First-principles data

- alpha-potassium acid fluoride: PBEsol, harmonic, on the crystal relaxed again in that (remark: without LO-TO splitting) highest zone-center phonon 1573 cm⁻¹; vs expt.: highest zone-centre phonon 1450 cm⁻¹ (infrared absorption between 90 and 293 K)
- corundum-type Mg4Ta2O9 (space group P-3c1): r2SCAN0 volume 10.6 Å³ per atom; vs expt.: volume 10.82 Å³/atom (diffraction)
- orthorhombic La3CuO2S3 (space group Pnma): vdW-DF2 lattice constant a 14.473 Å, lattice constant b 4.043 Å, lattice constant c 12.933 Å; vs expt.: a = 14.032, b = 3.934, c = 12.521 Å (diffraction, on the paper's own axes)
- inverse spinel cupric ferrite (space group Imma): RPBE magnetic moment 0.14 μB per atom; vs expt.: CuFe2O4 (spinel, Fd-3m): saturation moment per atom 0.186 μB (from saturation magnetisation)
- inverse Heusler Fe2CoSi: vdW-DF3-opt2 spin moment of Fe 2.61 μB, spin moment of Co 1.04 μB
- hexagonal Ta4AlC3 (space group P6_3/mmc): r2SCAN+rVV10 volume 12.6 Å³ per atom; vs expt.: volume 12.64 Å³/atom (293 K, diffraction)
- rutile-type manganous fluoride: r2SCAN+D3 (remark: D3 may have made this false) theoretical band gap 2.98 eV; vs expt.: band gap 9.0 eV (rutile)
- orthorhombic BaEr2ZnO5 (space group Pnma): HSE06 (remark: 4f levels left out) theoretical least direct gap 4.72 eV
- monoclinic manganese thiophosphate (space group C2/m): revPBE (remark: it relaxed far from the starting structure) volume 29.4 Å³ per atom
- tetragonal manganese germanium diarsenide (space group I-42d): PBE0 (remark: in its own antiferromagnetic order) magnetic moment 0.00 μB per atom
- V5Ge3 (space group I4/mcm): MACE-MPA-0 (a learned potential that was trained on PBE), at its own relaxed structure and not DFT's formation energy -0.35 eV per atom; vs expt.: formation enthalpy -331.8 kJ/mol (tetragonal, 298 K)
- tetragonal NaInTe2 (space group I4/mcm), lattice parameters and atomic positions from r2SCAN+rVV10: CAM-B3LYP theoretical least direct gap 3.96 eV
- GdAl2 (space group Fd-3m): HSE06 formation energy -0.57 eV per atom
- AlB2-type tantalum diboride: vdW-DF2 lattice constant a 3.101 Å, lattice constant c 3.457 Å; vs expt.: a = 3.085 Å (hexagonal)
- hexagonal osmium (space group P6_3/mmc): PBE+D3 volume 14.0 Å³ per atom; vs expt.: volume 13.99 Å³/atom (diffraction)
- Cu3Mg(OH)6Cl2 (space group P-3m1): B3LYP Debye temperature 410 K
- Heusler Co2TiSi: LAK magnetic moment 0.50 μB per atom; vs expt.: saturation moment per atom 0.49 μB (L2_1 Heusler, 5 K, SQUID magnetometry)
- C15 LuRh2: r2SCAN formation energy -0.78 eV per atom
- brannerite-type magnesium metavanadate (space group C2/m): vdW-DF3-opt2 lattice constant a 9.319 Å, lattice constant b 3.465 Å, lattice constant c 6.723 Å, cell angle β 113.02 degrees; vs expt.: a = 9.28, b = 3.501, c = 6.731 Å (powder, X-ray diffraction, on the paper's own axes)
- scacchite (manganous chloride): PBE volume 26.4 Å³ per atom
- chalcopyrite copper aluminium disulphide (space group I-42d): PBE formation energy -0.82 eV per atom
- CdCl2-type iron dichloride: optB88-vdW spin moment of Fe 3.47 μB; vs expt.: ordered moment 4.4 μB (hexagonal, for Fe, neutron diffraction)
- B1 hafnium(IV) carbide: HSE06 lattice constant a 4.641 Å; vs expt.: a = 4.638 Å (fcc)
- pyrochlore Sn2Ta2O7: vdW-DF2 volume 14.7 Å³ per atom; vs expt.: volume 13.04 Å³/atom (diffraction)